With HSE06, we obtain for triclinic GaAl3Y4O12 (P-1, triclinic) a theoretical lowest direct bandgap of 7.430 eV.

With evGW0@r2SCAN, we obtain for hexagonal Sr3Li3P2Sb (P-62m, hexagonal) a theoretical lowest direct bandgap of 2.203 eV.

With HSE06, we obtain for tetragonal AlGa4N5 (I-4m2, tetragonal) (in the In4AlN5 lattice) a theoretical lowest direct bandgap of 1.552 eV. Experiment gives Al0.2Ga0.8N (alloy, P63mc) an optical gap of 3.88 eV (film, n-type, on sapphire, from transmission cut-off near 320 nm, nominal composition, optical transmission).

With B3PW91, we obtain for Cu3PS4 (Pmn21) (-1.5% biaxial strain in the (010) plane, other dimensions held) a theoretical lowest direct bandgap of 2.826 eV.

With HSE06, we obtain for tetragonal VTlK2Se4 (I-42m, tetragonal) (under uniaxial strain of +2% in the [001] direction) a theoretical lowest direct bandgap of 2.173 eV, an elastic strain energy of 1.791 meV per atom and a uniaxial tensile stress (negative in compression) of 0.899 GPa.

Calculations on hexagonal IrNaS2 (P63/mmc, hexagonal) with vdW-DF-cx yield a theoretical lowest direct bandgap of 0.965 eV.

With DD-RSH-CAM, we obtain for wurtzite ZnTe (P63mc, hexagonal) (strained +2.25% in shear between [0001] and [1-100]) a theoretical lowest direct bandgap of 2.457 eV. Experimentally, ZnTe (P63mc) has a band gap of 2.3 eV (nanostructure, micro-photoluminescence of single nanowires at room temperature).

Calculations on cubic TiHf3O8 (P-43m, cubic) with PBEsol+U yield a theoretical lowest direct bandgap of 3.911 eV.

With GW (G0W0 from r2SCAN), we obtain for B1 MgTe (pressurized to 0.5 GPa) a theoretical lowest direct bandgap of 3.478 eV. In experiments on MgTe (F-43m) at ambient pressure, the band gap is 3.5 eV (quoted in the Experimental column of Table 1).

With PBEsol+U, we obtain for monoclinic Y4MgSe7 (Cm, monoclinic) a theoretical lowest direct bandgap of 1.076 eV.

With HSE06, we obtain for K2Na2TiTe4 (C222) (-2% biaxial strain in the (100) plane) a theoretical lowest direct bandgap of 2.102 eV, an elastic strain energy of 1.491 meV per atom and a mean in-plane stress σ_∥ (positive = tensile) of -0.286 GPa.

With LDA, we obtain for rhombohedral Bi3GaAl2Rb3H3 (R3, rhombohedral) (+3% axial strain along [1-100] at fixed cross-section) (remark: doubtful: the gap is so narrow that the bands may be crossed or inverted) a theoretical lowest direct bandgap of 0.088 eV.

With r2SCAN, we obtain for tetragonal GaAuSe2 (P42/m, tetragonal) (biaxially strained by +1% in the (110) plane) a theoretical lowest direct bandgap of 3.002 eV.

With HSE12s, we obtain for rhombohedral InKC2O6 (R-3, rhombohedral) a theoretical lowest direct bandgap of 6.491 eV.

Calculations on monoclinic CdPb3Se4 (C2/m, monoclinic) (biaxially strained by -0.75% in the (010) plane) with r2SCAN yield a theoretical lowest direct bandgap of 1.185 eV.

Calculations on rhombohedral PbPdF6 (R-3, rhombohedral) (biaxially strained by +2% in the (0001) plane) with MS2 yield a theoretical lowest direct bandgap of 2.526 eV.

Calculations on orthorhombic Ga2Se3 (Pnma, orthorhombic) (in the Sb2Se3 lattice) with HSE06 yield a theoretical lowest direct bandgap of 1.488 eV. When unstrained Ga2Se3 (α, sphalerite, F-43m) is measured, the smallest direct gap is 2.1 eV.

Calculations on rhombohedral Zn4CdS4Se (R3m, rhombohedral) with B3PW91 yield a theoretical lowest direct bandgap of 2.120 eV.

With M06-2X, we obtain for trigonal HgCd5Se4Te2 (P3m1, trigonal) a theoretical lowest direct bandgap of 2.974 eV.

With WC, we obtain for hexagonal GaInO3 (P63/mmc, hexagonal) (strained +0.75% in shear between [0001] and [11-20]) a theoretical lowest direct bandgap of 1.768 eV. In experiments on unstrained GaInO3 (β-Ga2O3 type, C2/m), the band gap is 3.3 eV (approximate).

Calculations on InGa2P3 (I-4m2) (+2.4% biaxial strain in the (001) plane) with r2SCAN yield a theoretical lowest direct bandgap of 1.392 eV.

Calculations on Al3PAs2 (P3m1) (at 6 GPa) with RS-DDH yield a theoretical lowest direct bandgap of 3.214 eV.

With HSE06, we obtain for BaO (P63/mmc) a theoretical lowest direct bandgap of 3.492 eV. In the lab, BaO (NaCl type, Fm-3m) shows a smallest direct gap of 3.98 eV (single crystal, 2 K, direct gap at X point).

Calculations on monoclinic Ga2Li2Se3Te (C2, monoclinic) ((010) biaxial strain, ε_∥ = +2%, ε_⊥ = 0) with HSE06 yield a theoretical lowest direct bandgap of 2.814 eV.